We ran r²SCAN+D3(BJ) on C8H12 (C2/c, No. 15) and found that its a is 14.51 angstrom, its b is 5.962 angstrom, its unit-cell parameter c is 8.709 angstrom, its density is 1.116 g/cc, its average nearest-neighbor distance ⟨dNN⟩ is 1.126 angstrom and its β (conventional cell) is 121.3 °. Experiment gives C8H12 (C2/c) b = 6.072 Å (103 K, diffraction, on the paper's own axes). We ran DFT (PBEsol) on Bi2ScS4I (C2/m, No. 12) and found that its V/N is 25.3 Å^3/atom. When In3Al4P4Sb3 (R3m, No. 160) is calculated with MACE-MPA-0 (machine-learned potential), the K0 is 61 GPa. We ran hybrid DFT (HSE06) on scheelite-type BaMoO4 (I41/a) and found that its V/N is 16.8 Å^3/atom. In experiments on it, the volume is 16.67 Å³/atom (298 K, diffraction). We ran DFT (PBEsol) on VAl2Fe (I-4m2, No. 119) and found that its net spin moment is 0.11 μ_B/atom. We ran rev-vdW-DF2 on ZrSn3S7Te (P3m1, No. 156) and found that its N(E) within ~0.4 eV of EF is 0.216 states/eV per atom. We ran DFT (r2SCAN) on NbTeSe (P-3m1, No. 164) and found that its N(E) within ~0.4 eV of EF is 0.573 states/eV per atom. We ran DFT (r2SCAN) on MgY2Zn2Cd2 (P1, No. 1) and found that its density is 5.988 g/cc, its average nearest-neighbor distance ⟨dNN⟩ is 2.747 angstrom, its a is 5.779 angstrom, its b is 7.441 angstrom and its unit-cell parameter c is 8.087 angstrom. We ran vdW-DF-cx on brookite TiO2 (Pbca) (-0.75% uniaxial strain along [100]) and found that its computed smallest valence-to-conduction band gap at the same k-point is 2.253 eV. Experimentally, unstrained TiO2 (brookite, Pbca) has a band gap of 3.0 eV. We ran hybrid DFT (HSE06) on LaAu2Cd2 (I4/mmm) and found that its V/N is 23.7 Å^3/atom. When Sn5SiC4 (R3m, No. 160) is calculated with r²SCAN+rVV10, the N(E) within ~0.2 eV of EF is 0.346 states/eV per atom. When RbLiCuP (P21/m) is calculated with TASK (remark: doubtful), the hole effective mass mh* harmonically averaged over directions is 0.357 mₑ. When MgHfN2 (P3m1, No. 156) is calculated with RPA@r²SCAN, the E_form is -1.49 eV atom⁻¹. We ran DFT (PBEsol) on Ca5P8 (C2/m, No. 12) and found that its hole effective mass mh* harmonically averaged over directions is 0.551 mₑ. We ran BEEF-vdW on Sc3In3HfSe8 (R-3m, No. 166) and found that its V/N is 27.9 Å^3/atom. We ran DFT (r2SCAN) on UAl3 (Pm-3m, No. 221) and found that its V/N is 19.6 Å^3/atom. When UAl3 (Pm-3m) is measured, the volume is 19.23 Å³/atom (diffraction).